DFT results

Q: What does PBEsol give for Pt2Al3 in I4/mmm?
A: The atomic volume is 14.7 Å³/atom.

Q: What does GLLB-SC give for SnSi$_{5}$C$_{6}$ in #156 (-2.4% biaxial strain parallel to (0001), zero out-of-plane strain)?
A: The computed minimum vertical band gap is 2.807 eV.

Q: What does LDA give for beta-Sn in #141 ([001] axis strained by +1%, remaining dimensions unchanged)?
A: The density of states within about 0.2 eV of the Fermi energy is 0.494 states/eV per atom, the mean magnitude of the group velocity on the Fermi surface is 12.21 10⁵ m/s, the strain energy E$_{s}$ is 0.690 meV/atom and the applied uniaxial stress (σ > 0 for tension) is 0.974 GPa.

Q: What does PBEsol+DMFT give for Pd$_{2}$MgCaO$_{6}$ in #38?
A: The largest persistent d-electron local moment in the paramagnet is 0.015 μB and the max. d-shell μ$_{inst}$ is 1.107 μB.

Task: estimate the rVV10 result for Ti3Se2S4 in C2/m (at 1 GPa).
Answer: density of states within about 0.2 eV of the Fermi energy 0.229 states/eV per atom

Q: What does OFR2 give for Bi$_{2}$SnAu$_{3}$ in #139?
A: The density of states within about 0.2 eV of the Fermi energy is 0.463 states/eV per atom.

Q: What does MS-B86bl give for V$_{2}$Sr$_{3}$O$_{8}$ in #166?
A: The atomic volume is 14.8 Å³/atom.
Measurements on it find a volume of 14.10 Å³/atom (diffraction).

Task: estimate the MACE-MPA-0 (machine-learned potential) result for Ba$_{4}$N$_{2}$HI in #166.
Answer: Voigt–Reuss–Hill shear modulus 16.76 GPa, Young's modulus (Voigt–Reuss–Hill average) 43.45 GPa, elastic constant C$_{11}$ 60.94 GPa, elastic constant C$_{12}$ 26.99 GPa, elastic constant C$_{13}$ 21.79 GPa and elastic constant C$_{33}$ 57.64 GPa